Computed values

At the GGA-PBEsol level, GeSi<sub>5</sub> [I-4m2] (remark: without LO-TO splitting) shows a highest zone-center phonon frequency of 495 cm⁻¹.
At the LDA level, H<sub>2</sub>CdO<sub>2</sub> [P-3m1] (-2.4% (0001) biaxial strain) (remark: without LO-TO splitting) shows a highest zone-center phonon frequency of 3500 cm⁻¹. When unstrained H2CdO2 (P-3m1) is measured, the highest zone-centre phonon is 3607 cm⁻¹ (powder, infrared absorption).
According to optB88-vdW, In<sub>2</sub>PAs [P-4m2] (remark: without LO-TO splitting) has a highest zone-center phonon frequency of 279 cm⁻¹.
According to MACE-MPA-0 (machine-learned potential), ZrSiC<sub>2</sub> [P3m1] (remark: without LO-TO splitting) has a highest zone-center phonon frequency of 739 cm⁻¹.
At the PET-MAD-S 1.6 (machine-learned potential) level, MgAl<sub>2</sub>As<sub>2</sub> [R-3m] (remark: without LO-TO splitting) shows a highest zone-center phonon frequency of 421 cm⁻¹.
According to GGA-PBEsol, LiBiO<sub>3</sub> [R-3c] (remark: without LO-TO splitting) has a highest zone-center phonon frequency of 577 cm⁻¹.
According to GFN1-xTB (tight binding), SnSi7 [P-43m] (-0.5% biaxial strain in the (001) plane) (remark: without LO-TO splitting) has a highest zone-center phonon frequency of 448 cm⁻¹.
According to r²SCAN, rock-salt BaSe [Fm-3m] (at 1 GPa) (remark: without LO-TO splitting) has a highest zone-center phonon frequency of 114 cm⁻¹. Experimentally, BaSe (Fm-3m) at ambient pressure has a highest zone-centre phonon of 100 cm⁻¹ (infrared reflection TO mode).